Computed values

PBEsol predicts that Hf$_3$ZrTi$_2$N$_6$ (space group P2/m) has a lattice constant a of 5.432 angstrom, a lattice parameter b of 3.128 angstrom and a length of lattice vector c of 7.662 angstrom.
PBEsol predicts that a substitutional Au impurity (AuRu) in hexagonal close-packed Ru (Au doping level: 6.25%) has a lattice constant a of 2.702 angstrom, a length of lattice vector c of 4.278 angstrom, an average distance from the dopant site to its 12 nearest neighbors of 2.713 angstrom and a volume change per atom of 1.511 %.
PBEsol predicts that an In-on-Ge substitution (InGe) in argutite (GeO$_2$) (1 in every 8 substituted) has a lattice constant a of 4.503 angstrom, a length of lattice vector c of 2.935 angstrom, an average distance from the dopant site to its 6 nearest neighbors of 2.082 angstrom and a volume change per atom of 5.261 %.
PBE gives HfTa$_2$Nb$_2$C$_5$ (space group Imm2) a lattice constant a of 3.193 angstrom, a lattice parameter b of 4.500 angstrom, a length of lattice vector c of 15.96 angstrom, a D$_{calc}$ of 11.39 g/cm3, an average nearest-neighbor distance ⟨d$_{NN}$⟩ of 2.242 angstrom and an average distance d$_{avg}$ from Ta to the 6 nearest atoms of 2.247 angstrom.
PBE predicts that hcp Ti has a lattice constant a of 2.938 angstrom and a length of lattice vector c of 4.655 angstrom. Experimentally, Ti (P63/mmc) has a = 2.95, c = 4.72 Å (α, hcp, phase stable below 880 C).
PBE gives V$_2$RuCoSi$_2$ (space group Pmn2$_1$) a lattice constant a of 3.681 angstrom, a lattice parameter b of 6.025 angstrom, a length of lattice vector c of 6.994 angstrom, a D$_{calc}$ of 6.810 g/cm3, an average nearest-neighbor distance ⟨d$_{NN}$⟩ of 2.380 angstrom and a shortest nearest-neighbor distance of 2.292 angstrom.
PBEsol gives zinc-blende GaP a lattice constant a of 5.437 angstrom, a D$_{calc}$ of 4.161 g/cm3, an average nearest-neighbor distance ⟨d$_{NN}$⟩ of 2.354 angstrom and an average distance d$_{avg}$ from P to the 4 nearest atoms of 2.354 angstrom. Experimentally, GaP (F-43m) has a = 5.45 Å (300 K) and a density of 4138 kg/m³ (zincblende, 298 K).
PBEsol predicts that Mg3Zn2O5 (space group Immm) has a lattice constant a of 3.002 angstrom, a lattice parameter b of 4.234 angstrom, a length of lattice vector c of 14.96 angstrom, a D$_{calc}$ of 4.956 g/cm3, an average nearest-neighbor distance ⟨d$_{NN}$⟩ of 2.103 angstrom and a shortest nearest-neighbor distance of 2.095 angstrom.
PBEsol predicts that TiNbSi$_4$ (space group Pmma) has a lattice constant a of 3.567 angstrom, a lattice parameter b of 3.519 angstrom and a length of lattice vector c of 13.66 angstrom.
PBE gives a P-on-Si substitution (PSi) (site 8 of 8) in Si$_8$C$_7$Ge (space group Pm) (P doping level: 12.5%) a lattice constant a of 7.581 angstrom, a lattice parameter b of 3.200 angstrom, a length of lattice vector c of 7.601 angstrom, an average distance from the dopant site to its 3 nearest neighbors of 1.880 angstrom and a volume change per atom of -0.276 %.
PBE gives In$_2$GaNAs$_2$ (space group P3m1) a lattice constant a of 3.992 angstrom and a length of lattice vector c of 9.914 angstrom.
PBE predicts that N substituting for O (site 2 of 2) in In3GaO6 (space group R3) (1 in 24) has a lattice constant a of 5.456 angstrom, a length of lattice vector c of 14.46 angstrom, an average distance from the dopant site to its 4 nearest neighbors of 2.194 angstrom and a volume change per atom of 0.522 %.
r2SCAN gives a B-on-C substitution (BC) (site 2 of 3) in Mo$_6$C$_5$ (space group C2/m) (1 in every 15 substituted) a lattice constant a of 5.372 angstrom, a lattice parameter b of 9.369 angstrom, a length of lattice vector c of 5.312 angstrom, an average distance from the dopant site to its 6 nearest neighbors of 2.200 angstrom and a volume change per atom of 0.545 %.
PBE predicts that C15b Be$_5$Au has a lattice constant a of 6.113 angstrom. Measurements on it find a = 6.097 Å (diffraction).
PBEsol predicts that SnGeO4 (space group Pmn21) has a lattice constant a of 3.059 angstrom, a lattice parameter b of 9.232 angstrom and a length of lattice vector c of 4.578 angstrom.
PBE predicts that an Al-on-Si substitution (AlSi) (site 2 of 3) in Ti$_4$Si$_3$Ge (space group P2/m) (ε$_{biaxial}$ = -1%, strain plane (001) in the ordered-cell basis, Al doping level 16.7%) has a lattice constant a of 4.328 angstrom, a lattice parameter b of 3.616 angstrom, a length of lattice vector c of 7.737 angstrom, an average distance from the dopant site to its 12 nearest neighbors of 2.791 angstrom and a volume change per atom of 1.089 %.
PBE+D3(BJ) gives an I-on-Te substitution (ITe) (next to 1 Bi, 2 Sb and 3 Te) in BiSbSeTe$_2$ (space group Pm) (I doping level: 25%) a lattice constant a of 7.509 angstrom, a lattice parameter b of 4.331 angstrom, a length of lattice vector c of 10.14 angstrom, an average distance from the dopant site to its 6 nearest neighbors of 3.445 angstrom and a volume change per atom of 3.684 %.
LDA gives YSc5N6 (space group P-3m1) a lattice constant a of 3.183 angstrom and a length of lattice vector c of 15.60 angstrom.
PBE gives zinc-blende InSb (space group F$\bar{4}$3m) a lattice constant a of 6.637 angstrom, a D$_{calc}$ of 5.375 g/cm3, an average nearest-neighbor distance ⟨d$_{NN}$⟩ of 2.874 angstrom and an average distance d$_{avg}$ from Sb to the 4 nearest atoms of 2.874 angstrom. In the lab, it shows a = 6.479 Å (zincblende) and a density of 5.7751 g/cm³ (zincblende, 300 K).
PBE gives MoSi2-type Ti$_2$Zn a lattice constant a of 3.009 angstrom and a length of lattice vector c of 10.81 angstrom. Experiment gives it a = 3.036, c = 10.678 Å (C11_b (MoSi2 type)).
r2SCAN gives a Ge-on-Si substitution (GeSi) (next to 2 Pd, 5 Si, 2 Ti and 3 Zr) in Zr$_2$TiPdSi$_4$ (space group Pm) (Ge doping level: 6.25%) a lattice constant a of 5.306 angstrom, a lattice parameter b of 3.738 angstrom, a length of lattice vector c of 6.614 angstrom, an average distance from the dopant site to its 12 nearest neighbors of 2.855 angstrom and a volume change per atom of 0.505 %.
r2SCAN gives YHg (space group Pm-3m) a lattice constant a of 3.706 angstrom. When it is measured, a = 3.682 Å (diffraction).
PBEsol gives δ-AuSn a lattice constant a of 4.336 angstrom and a length of lattice vector c of 5.538 angstrom. Experiment gives it a = 4.322, c = 5.523 Å (hP4).
r²SCAN+D3(BJ) predicts that a Zr-on-Hf substitution (ZrHf) (6-fold site) in Hf$_2$S$_2$SeTe (space group P3m1) (1 in every 8 substituted) has a lattice constant a of 3.741 angstrom, a length of lattice vector c of 12.43 angstrom, an average distance from the dopant site to its 6 nearest neighbors of 2.637 angstrom and a volume change per atom of 0.085 %.
r2SCAN predicts that Ti$_2$MoSi$_6$ (space group C222) has a lattice constant a of 4.684 angstrom, a lattice parameter b of 8.123 angstrom and a length of lattice vector c of 6.484 angstrom.
PBE+D3(BJ) predicts that As substituting for Se (site 2 of 4) in WSSe (space group P3m1) (8.33% As) has a lattice constant a of 3.220 angstrom, a length of lattice vector c of 24.68 angstrom, an average distance from the dopant site to its 3 nearest neighbors of 2.546 angstrom and a volume change per atom of -0.699 %.
r2SCAN gives LaIn3 (space group Pm-3m) a lattice constant a of 4.774 angstrom. In experiments on LaIn3 (Pm-3m), a = 4.739 Å.
r2SCAN predicts that Ga$_2$Al$_2$N$_2$AsP (space group P2) has a lattice constant a of 4.983 angstrom, a lattice parameter b of 4.987 angstrom and a length of lattice vector c of 5.018 angstrom.
r2SCAN predicts that cubic ZnSe has a lattice constant a of 5.665 angstrom, a D$_{calc}$ of 5.275 g/cm3, an average nearest-neighbor distance ⟨d$_{NN}$⟩ of 2.453 angstrom and a shortest nearest-neighbor distance of 2.453 angstrom. When ZnSe (F-43m) is measured, a = 5.667 Å (zinc blende, 300 K) and the density is 5.27 g/cm³ (Irtran 4).
PBEsol predicts that BaMg4La (space group F-43m) has a lattice constant a of 8.937 angstrom.
r2SCAN predicts that InAs (space group Pa$\bar{3}$) has a lattice constant a of 7.475 angstrom, a D$_{calc}$ of 6.035 g/cm3, an average nearest-neighbor distance ⟨d$_{NN}$⟩ of 2.617 angstrom and a shortest nearest-neighbor distance of 2.617 angstrom. Measurements on InAs (cubic -43m, F-43m) find a density of 5672 kg/m³.
PBEsol predicts that In$_4$AlSb$_5$ (space group Imm2) has a lattice constant a of 4.572 angstrom, a lattice parameter b of 22.80 angstrom, a length of lattice vector c of 6.431 angstrom, a D$_{calc}$ of 5.426 g/cm3, an average nearest-neighbor distance ⟨d$_{NN}$⟩ of 2.761 angstrom and a shortest nearest-neighbor distance of 2.673 angstrom.